DFT results

[DFT (PBEsol)] La5O9Y in P3m1, No. 156: average volume per atom = 15.5 A^3/atom
[mBEEF] MnSiY in P4/nmm, No. 129: calculated band gap Eg = 0.00 eV
[r2SCAN meta-GGA] BaCdGa3 in I-4m2, No. 119 (remark: without LO-TO splitting): maximum zone-center phonon frequency (no LO-TO splitting) = 184 cm^-1
[r2SCAN meta-GGA] Au2TaZr5 in P-4m2, No. 115: average volume per atom = 20.2 A^3/atom
[r2SCAN meta-GGA] Al2IrMo3Ta2 in P4mm, No. 99: density of states within about 0.2 eV of the Fermi energy = 0.665 states/eV per atom
[optPBE-vdW] BiSc2Te in C2/m, No. 12: average volume per atom = 26.8 A^3/atom
[r2SCAN meta-GGA] Na2Rh in Fm-3m, No. 225, pressure: 1 GPa: density of states within about 0.2 eV of the Fermi energy = 1.446 states/eV per atom, average Fermi velocity = 1.164 10⁵ m/s, highest spin moment of any atom = 1.019 Bohr magnetons
[HSE06 hybrid DFT] As2B4PSb in Pmm2, No. 25: calculated band gap Eg = 1.33 eV
[r2SCAN meta-GGA] CdHg2S2Se in Cmc21, No. 36: average volume per atom = 26.9 A^3/atom
[DFT (PBEsol)] strontium gallium tantalate (Sr2GaTaO6) in I4/m, No. 87: average volume per atom = 12.2 A^3/atom [experiment: volume = 12.27 Å³/atom (298 K, diffraction)]
[r2SCAN meta-GGA] LuZrCu2Ga2 in P-6m2 (remark: doubtful: two programs disagree under PBEsol): Drude plasma energy ħω_p averaged over directions = 3.296 eV, free-carrier plasma energy in the c direction = 3.504 eV, directionally averaged resistivity–mean free path product = 13.19 10⁻¹⁶ Ω m², ρλ along the c-axis = 9.862 10⁻¹⁶ Ω m²
[r2SCAN meta-GGA] Al4Co3Rh in P4/mmm, No. 123: formation energy per atom = -0.69 eV per atom
[DFT (PBEsol)] Sr3Sc2O5S in P4/mmm, +1.5% biaxial strain in the (001) plane: calculated Eg (direct) = 3.391 eV
[WC] AgBaMg in I4/mmm, No. 139: calculated band gap Eg = 0.00 eV
[PET-OMat-S (machine-learned potential)] Al5InAs6 in P-31m, -2% uniaxial strain along [1-100]: strain energy = 1.848 meV atom⁻¹, uniaxial stress (tension positive) = -1.487 GPa
[DFT (PBEsol)] Ca2CuSi in Amm2, No. 38: average volume per atom = 23.5 A^3/atom
[r2SCAN+D3(BJ)-ATM] AuCa8Pd3 in P422, No. 89: formation energy per atom = -0.53 eV per atom
[DFT (PBEsol)] CuNi2Sn in I4/mmm, No. 139 (remark: doubtful: two programs disagree under PBEsol): in-plane ρ0 × λ (⊥ c) = 8.575 10⁻¹⁶ Ω m²
[DFT (PBEsol)] NbOsP in F-43m, No. 216: wavenumber of the lowest-lying optical phonon at the Brillouin zone centre (negative if imaginary) = 234.0 cm^-1
[DFT (PBEsol)] SrCu2SiS3Se in P1: wavenumber of the lowest-lying optical phonon at the Brillouin zone centre (negative if imaginary) = 35.78 cm^-1, average electronic part of the relative permittivity = 7.075, zero-frequency electronic refractive index (directional average) = 2.660
[r2SCAN meta-GGA] AgCu2SbTe4 in I-42m, No. 121: elastic stiffness c33 = 65.25 GPa, elastic stiffness c44 = 24.19 GPa, polycrystalline Poisson's ratio ν (Hill average) = 0.338, polycrystalline longitudinal elastic wave velocity vl = 3.482 km s⁻¹, polycrystalline transverse sound velocity = 1.723 km s⁻¹, Debye temperature (elastic) = 186.2 K
[DFT (PBEsol)] Ba4Tl3InAs4 in Cm (remark: doubtful): effective mass of electrons = 0.71 mₑ
[optB88-vdW] Y3O4I in P4/mmm: calculated band gap Eg = 1.90 eV
[HSE06 hybrid DFT] Zr2Ta2Rh in I4/mmm (remark: doubtful: it includes the strain energy of another functional's geometry): formation energy per atom = -0.38 eV per atom